Crystal, Space group, Case, Theory, Average volume per atom [Å^3/atom], experiment
trigonal Zn₄Mg₂Se₃Te₃, P3m1, -, PBEsol, 27, -
tetragonal ordered Mg₀.₅Zn₀.₅O, P4/nmm, 4/4 SL, r2SCAN, 10, -
rhombohedral Al₄C₃, -, -4.5% uniaxial deformation along [11̄00], optB88-vdW, 11, unstrained Al4C3 (R-3m): volume 11.42 Å³/atom (diffraction)
monoclinic Ag₂Au, C2/m, -0.75% isotropic strain within the (001) plane, HSE06, 18, -